Compound  Symmetry  System  Functional  Remark  Result  experiment
orthorhombic CuPdRhZr  Pmmm  -  PBEsol  without LO-TO splitting  highest Γ-point phonon frequency 221 cm^-1  -
rhombohedral ordered Ga0.25Al0.75N  R3m  -2% biaxial strain in the (0001) plane  RS-DDH  -  computed band gap 4.62 eV  Ga0.25Al0.75N (alloy, P63mc): band gap = 5.2 eV (film, doped, 295 K, photoluminescence)
tetragonal B2CSe  I-42d  -  r2SCAN  -  me* 0.34 m₀  -
Y2PdGe  Amm2  -  PBEsol  -  νH 0.311; longitudinal acoustic velocity (polycrystalline average) 4.547 km/s; polycrystalline transverse sound velocity 2.382 km/s; Debye temperature from elastic constants 282.6 K  -
orthorhombic PdPtMgSi  Pmmm  -  MACE-MPA-0 (machine-learned potential)  -  VRH shear modulus G 47.10 GPa; Young's modulus E in the Hill approximation 127.7 GPa; νH 0.356; longitudinal acoustic velocity (polycrystalline average) 4.573 km/s; polycrystalline transverse sound velocity 2.163 km/s; Debye temperature from elastic constants 296.5 K  -
rhombohedral Pb3Mg2  R-3m  +3.6% shear strain between [0001] and [11-20]  HSE06  -  computed band gap 0.00 eV  -
rhombohedral HfZnO3  R3c  -  HSE06  without LO-TO splitting  highest Γ-point phonon frequency 763 cm^-1  -
Ga2AlBSb4  P3m1  -  PET-OMat-S (machine-learned potential)  without LO-TO splitting  highest Γ-point phonon frequency 501 cm^-1  -
orthorhombic In3Pd3Pt3Sc2Zr  Imm2  +2% biaxial strain in the (100) plane, other dimensions held  r2SCAN  -  density of electronic states g(E) within roughly 0.4 eV on either side of the Fermi level 0.502 states/eV per atom; strain energy per atom 13.89 meV atom⁻¹; mean in-plane stress σ∥ (positive = tensile) 5.958 GPa  -
orthorhombic V3CN2  Ima2  on the lattice of Ta3CN2  PBEsol  -  electron-phonon mass enhancement parameter λ 0.398; electron mean free path at 300 K 3.964 nm  -
monoclinic Pt3TiS3Se5  Pm  -  HSE06+D3(BJ)  -  computed band gap 0.22 eV  -
γ-CuTi-type TiAg  -  -  PBEsol  -  product of resistivity and electron mean free path along the c direction 18.87 10⁻¹⁶ Ω m²  -
rhombohedral Zn2CdMg2Se5  R3m  -  vdW-DF-cx  -  orientationally averaged effective hole mass (harmonic average) 0.400 m₀  -
tetragonal Pt4Sb  I4/m  -  HSE06  -  E_form -0.22 eV/atom  -
cubic AgBa2Sb  Fm-3m  on the lattice of Ca2AgSb  HSE06  -  computed minimum vertical band gap 0.538 eV  -
orthorhombic Sn2Ca3O7  Cmmm  -  r2SCAN  -  volume per atom 13.6 Å^3/atom  -
tetragonal Ti2Hf2N3  I4/mmm  -  r2SCAN  -  room-temperature resistivity 42.5 μΩ-cm  -
rhombohedral Zn2CdCaTe4  R3m  -  LDA  doubtful: it includes the strain energy of another functional's geometry  E_form -0.54 eV/atom  -
orthorhombic ordered Rb0.75K0.25I  Cmmm  -1% biaxial strain in the (001) plane  PBEsol  -  strain energy per atom 0.592 meV atom⁻¹; mean in-plane stress σ∥ (positive = tensile) -0.205 GPa  -
tetragonal In4CuNi  I422  -  r2SCAN+rVV10  doubtful: it includes the strain energy of another functional's geometry  E_form -0.09 eV/atom  -
B20 FeSi  -  -  HSE06  -  computed band gap 1.48 eV  band gap = 0.06 eV (cubic, single crystal, electrical resistivity)
Zr2AuP  Amm2  -  HSE06  -  density of electronic states g(E) within roughly 0.2 eV on either side of the Fermi level 0.459 states/eV per atom; mean carrier speed at the Fermi energy 5.134 10⁵ m/s  -
tetragonal Sn2NiSrGe  I4mm  -  MACE-MPA-0 (machine-learned potential)  -  min. optical phonon freq. at Γ (imag. as negative) 81.03 cm^-1  -
FeB-type HfSi  -  at 7.5 GPa  LDA  -  density of electronic states g(E) within roughly 0.2 eV on either side of the Fermi level 0.224 states/eV per atom  -